We ran GGA-PBE on Gd$_6$C$_3$Cl$_5$ (C2/m, No. 12) and found that its maximum local magnetic moment is 6.94 μB, its μ$_{0M}$ is 0.00 T, its magnitude of the spin polarization at the Fermi level is 0.0 % and its energy by which FM order is favored over the best competing order is -1 meV per magnetic atom.
When LuYFe$_3$Co (R3m, No. 160) (double counting: fixed, kelvin: 600) is calculated with PBEsol+DMFT at 600 K with a fixed double counting, the percentage of magnetic-ion-derived states at the poorer edge of the DMFT gap E$_g$, reported as 0 if E$_g$ is zero or set by a wide band is 0.0 %.
When TlPaF6 (R-3m) is calculated with DD-r2SCANH with spin-orbit coupling, the calculated band-gap energy is 8.23 eV.
We ran r2SCAN+rVV10 on CsRbPa$_2$S$_6$ (Fm-3m, No. 225) and found that its formation energy is -1.82 eV/atom.
We ran HSE on Sr$_2$LuTaO$_6$ (C2/m, No. 12) and found that its magnetization M is 0.00 μB/atom.
We ran G₀W₀@HSE06 on O3-type NaCrS$_2$ (start: HSE06) and found that its E$_g$ (G0W0/HSE06) is 3.28 eV, its G0W0/HSE06 lowest spin-allowed direct bandgap is 3.56 eV, its CBM exchange splitting (G0W0, HSE06 starting point) is 0.16 eV and its valence band edge spin splitting (HSE06+G0W0) is 0.13 eV.
When LaSbOSe2 (P2/c) is calculated with r²SCAN, the volumetric mass density is 5.68 g/cm^3, the formation energy with respect to competing phases is -32 meV per atom and the cohesive energy of the solid is 4.75 eV/atom.
We ran r²SCAN on BaMg2Zn2 (I4/mmm) and found that its formation energy is -0.15 eV/atom.
When IrSbSe (Pca21) is calculated with r2SCAN+rVV10, the magnetization M is 0.00 μB/atom.
When RbCl$_3$ (Pa-3, No. 205) is calculated with r²SCAN, the V/N is 33.1 Å^3/atom.
When B2CeCo2N (I4/mmm) is calculated with GGA-PBE, the V/N is 10.7 Å^3/atom.
We ran r²SCAN on MgNi$_2$Bi (Fm-3m, No. 225) and found that its formation energy is 0.05 eV/atom.
When Mg5O4F2 (P-3m1) (start: r²SCAN) is calculated with GW (G₀W₀@r2SCAN), the calculated band-gap energy is 8.30 eV.
We ran r2SCAN+rVV10 on Mg$_5$Si$_2$Te (P4/nmm, No. 129) and found that its magnetization M is 0.00 μB/atom.
We ran r2SCAN+rVV10 on AuInTe$_2$ (Pna2$_1$, No. 33) and found that its calculated band-gap energy is 0.00 eV.
When LiF (P63/mmc) is calculated with HSE, the V/N is 8.4 Å^3/atom. Experiment gives LiF (Fm-3m) a volume of 8.17 Å³/atom (diffraction).
We ran r²SCAN on Li$_3$Ba$_2$Pt$_{12}$Ga$_2$ (C2/m, No. 12) (no spin) and found that its V/N is 17.4 Å^3/atom.
When Cs$_2$MoO$_4$ (P6$_3$mc, No. 186) is calculated with GGA-PBE, the magnetization M is 0.00 μB/atom.
We ran r²SCAN on AlV$_2$BO$_8$ (P2$_1$2$_1$2$_1$, No. 19) (no spin) and found that its formation energy is -2.66 eV/atom.
When Hf$_3$Co$_4$Si$_4$ (Immm, No. 71) is calculated with GGA-PBE, the V/N is 13.9 Å^3/atom.
When NaCu$_3$TiS$_4$ (P-43m, No. 215) is calculated with r²SCAN, the V/N is 19.7 Å^3/atom.
When Ca2YH7 (I4/mmm) is calculated with r2SCANh, the V/N is 11.0 Å^3/atom.
We ran GGA-PBE on cubic Laves phase ScAl$_2$ and found that its formation energy is -0.48 eV/atom. Experiment gives ScAl2 (Fd-3m) a formation enthalpy of -141.6 kJ/mol (reaction calorimetry).
We ran GGA-PBE on BaTe2 (I4/mcm) and found that its formation energy is -1.21 eV/atom.